Computed values

Compound & Symmetry & System & Functional & Remark & Theoretical band-gap energy [eV] & experiment \\
\hline
AlAs₄Ga₂In & Cm & - & PW91 & - & 0.0 & - \\
TaNbC2 & Fd-3m & - & LDA (VWN) & - & 0.0 & - \\
HfSe₂SnTe₂ & C2 & -1.5% axial strain in the [100] direction & HSE & - & 1.0 & - \\
Al₂GaInN₄ & Pm & - & DFT-LDA & - & 1.7 & - \\
Ca4NSbBr2 & I-4m2 & at 4 GPa & revPBE+D3(BJ) & - & 1.5 & - \\
MoSb₂W & P-6m2 & biaxially strained by +1.6% in the (10-10) plane, cell otherwise fixed & r²SCAN & - & 0.0 & - \\
Cd₂NbO₆Y & Fm-3m & - & GGA-PBEsol & - & 0.0 & - \\
AlGa₃N₄ & P-43m & - & HSE06@PBE & - & 3.8 & AlGa3N4 (alloy, P63mc): band gap = 3.95 eV (film, 106 nm, 300 K, spectroscopic ellipsometry) \\
4H-carborundum & - & at a pressure of 12 GPa & GGA-PBEsol & - & 2.1 & SiC (4H, P63mc) at ambient pressure: band gap = 3.23 eV (approximate) \\
AgAuBi₂K₄ & C2/m & biaxially strained by +0.5% in the (100) plane & HSE06@PBE & - & 1.4 & - \\
MgZn3Sb2S & P4/mmm & - & AM05 & - & 0.0 & - \\
CoFe₂Mn & R3m & - & r²SCAN & - & 0.0 & - \\
Ba₄O₁₂Sn₂TiZr & I4/mmm & biaxially strained by +2% in the (100) plane & revPBE & - & 1.9 & - \\
lead zirconate titanate 50/50 & Amm2 & +1% axial strain in the [010] direction & DFT-LDA & - & 2.1 & - \\
Mg₂O₆SnZr & P4/mmm & - & HSE06@PBE & - & 2.5 & - \\
GaLiMo₂O₈ & P-1 & biaxially strained by -2.4% in the (010) plane & DFT-LDA & - & 3.2 & - \\
HfO₆Sr₂Zr & P4mm & - & r²SCAN & - & 4.1 & - \\
4H-Au & P63/mmc & +1.5% uniaxial strain along [0001] & vdW-DF-cx & - & 0.0 & unstrained Au (phase not stated): band gap = 0 eV (a metal, no gap) \\
YInGa4N6 & Cm & +1.2% biaxial strain in the (010) plane & HSE06@PBE & doubtful: the step to a band edge, which was taken from another method's bands, may not hold here & 2.4 & - \\
CSi₄ & R-3m & - & DFT-LDA & - & 0.0 & Si0.8C0.2 (alloy, amorphous): band gap = 2.0 eV (film, plasma-deposited from SiH4 and C2H4) \\
1T-hafnium(IV) sulfide & P-3m1 & under +2.25% shear between [1-100] and [0001] & LAK & - & 1.4 & HfS2 (P-3m1): band gap = 1.96 eV (n-type) \\
Ga2AlN3 & P3m1 & - & r²SCAN & - & 2.8 & Ga2AlN3 (alloy, P63mc): band gap = 4.09 eV (film, photoluminescence peak) \\
rhombohedral bismuth iron oxide & R3c & biaxially strained by +2.4% in the (0001) plane & GGA-PBEsol & - & 0.9 & - \\
MgO₄Sn₃ & P4mm & at a pressure of 0.5 GPa & SCAN & - & 1.2 & - \\
PbAl2HfO6 & Imm2 & - & GGA-PBEsol & - & 2.9 & - \\
Ga₄InP₄Sb & R3m & - & GGA-PBEsol & - & 0.0 & - \\
Cd₄S₃Se & Cm & at a pressure of 6 GPa & GGA-PBE & - & 1.1 & - \\
BrCl₂CsSn perovskite & P4/mmm & biaxially strained by +3% in the (001) plane & HSE06@PBE & - & 1.5 & unstrained BrCl2CsSn (alloy, Pm-3m): band gap = 2.42 eV (diffuse reflectance) \\
WNb & Pm-3m & at 8 GPa & GGA-PBE & - & 0.0 & - \\
GeI₂LaY & - & sheet & HSE03 & - & 0.5 & - \\
GeSi₂Sn & P3m1 & biaxially strained by -1% in the (0001) plane & r2SCANh & - & 0.4 & - \\
Ba₂BiO₆V & P4/mmm & - & GGA-PBE & - & 0.0 & - \\